Calculated properties

HSE06, of the electrons alone, at long wavelengths gives diphosphorus trioxide [Fdd2] a birefringence of 0.168 and a refractive index of 1.590. r2SCAN gives PbHgF6 [R-3] an electronic permittivity of 2.87, a lowest optical vibration at Γ of 67 cm⁻¹, a highest vibration at Γ, with the longitudinal shift of 541 cm⁻¹ and a polar coupling factor 1/ε∞ − 1/ε0 of 0.238. r2SCAN predicts that Sc2TcIn [Fm-3m] has a volume of 19.2 Å³/atom. r2SCAN+rVV10 predicts that Hg2CdSe2I2 [P-4m2] has a volume of 33.7 Å³/atom. r2SCAN+D4 predicts that LuBiO3 [R3c] has a theoretical band gap of 3.47 eV. r2SCAN+rVV10 gives Zr2InC MAX phase a formation energy of -0.85 eV/atom. r2SCAN gives ScMgPt2 [P4/mmm] a net magnetic moment of 0.00 μB/atom. r2SCAN gives ThBeGe [P6_3/mmc] a phonon-limited resistivity at 300 K along the best direction in r2SCAN of 12.51 μΩ cm, a ratio of the highest to the lowest resistivity by direction in r2SCAN of 1.31, a phonon-limited resistivity at 77 K by Ziman's formula in r2SCAN of 1.80 μΩ cm, a rise of the phonon-limited resistivity with temperature at 300 K in r2SCAN of 0.391 % per K, a Drude lifetime of the electrons at 300 K in r2SCAN of 36.4 fs and a plasma energy in r2SCAN of 3.15 eV. r2SCAN+rVV10 predicts that HfBCl [R3m] has a formation energy of -1.50 eV/atom. r2SCAN+rVV10 predicts that KAlH2F2 [Pc] has a volume of 12.1 Å³/atom. HSE06 predicts that LiZnSiPN4 [Pc] has a theoretical least direct gap of 5.98 eV. r2SCAN, on the structure from r2SCAN+rVV10, of the electrons alone, at long wavelengths predicts that Na2LiAlF6 [I4_1/acd] has a refractive index in r2SCAN of 1.348 and a birefringence in r2SCAN of 0.000. HSE06 gives CsKPd2Se4 [C222_1] a theoretical least direct gap of 1.67 eV. r2SCAN gives CsGeAs3O6 [R3m] a formation energy of -1.41 eV/atom. PBE predicts that TaNb2O3 [P4/mmm] (compare: mixture) has a volume in PBE of 12.65 Å³ per atom and a formation energy in PBE of -1.999 eV per atom. PBEsol predicts that Sc2CSb [P6_3/mmc] has a mean linear thermal expansion at 300 K in the full quasi-harmonic approximation by PBEsol of 16.2 10⁻⁶/K and a share of the positive part of the expansion at 300 K that modes with a negative Grüneisen parameter cancel, by PBEsol of 0.0 %. PBEsol gives Pt6In2B [Fm-3m] a density of 17.09 g/cm³ and a states at Fermi level of 0.52 per eV per atom. r2SCAN predicts that Ag3S8 [R-3] has a net magnetic moment of 0.00 μB/atom. r2SCAN+D4 predicts that hexagonal Ge2Sb2Te5 [P-3m1] has a volume of 30.0 Å³/atom. When SrTa2O6 (orthorhombic, Pnma) is measured, the band gap is 4.4 eV. r2SCAN gives strontium metatantalate [P4/mmm] a theoretical band gap of 2.66 eV. r2SCAN, from the optical spectrum predicts that SbI2F6 [Fmmm] has a plasma energy of the free electrons of 3.64 eV. r2SCAN gives CuSb2 [Pa-3] a width of the hyperbolic range of photon energy of 0.00 eV, a chroma C* of 3, a lightness L* of 89, a redness a* of 0.00, a yellowness b* of 3 and a least plasma energy over polarisations of 5.24 eV. When ZnTe (P63mc) is measured, the volume is 27.59 Å³/atom (diffraction). r2SCAN+rVV10 gives hexagonal zinc telluride [P6_3mc] a volume of 28.1 Å³/atom. Experimentally, Be2SiO4 (R-3) has a volume of 8.85 Å³/atom (diffraction). r2SCAN gives phenakite (beryllium silicate) a volume of 8.8 Å³/atom. r2SCAN predicts that NaTmTl2 [P4/mmm] has a density of 9.74 g/cm³ and a states at Fermi level of 0.508 per eV per atom. r2SCAN+rVV10 gives Cs2TeCl [C2/m] a net magnetic moment of 0.00 μB/atom. r2SCAN+rVV10 gives BaAg2SnAs [I4mm] a density of 7.31 g/cm³, a cohesive energy of 3.55 eV/atom and a states at Fermi level of 0.254 per eV per atom. r2SCAN+rVV10 gives Li5Cd2Bi5 [P4mm] a share of sunlight that a flat surface absorbs of 20 %, a plasmonic quality −ε1/ε2 at 633 nm of 3.04, a reflectance at 633 nm of 77 %, a transmittance of daylight through a film 10 nm thick of 42 % and a contrast of the reflectance between polarisations at 633 nm of 50 points. r2SCAN+D4 gives beta-Cu2HgI4 [I-42m] a net magnetic moment of 0.00 μB/atom. r2SCAN gives NaV2ReO9 [P4/n] a theoretical band gap of 1.16 eV. In experiments on GaN (2H, P63mc), the band gap is 3.4 eV. HSE06 predicts that rock-salt GaN [Fm-3m] has a theoretical least direct gap of 4.24 eV. r2SCAN predicts that Ga2Al3Ge4 [P-3m1] has a net magnetic moment of 0.00 μB/atom.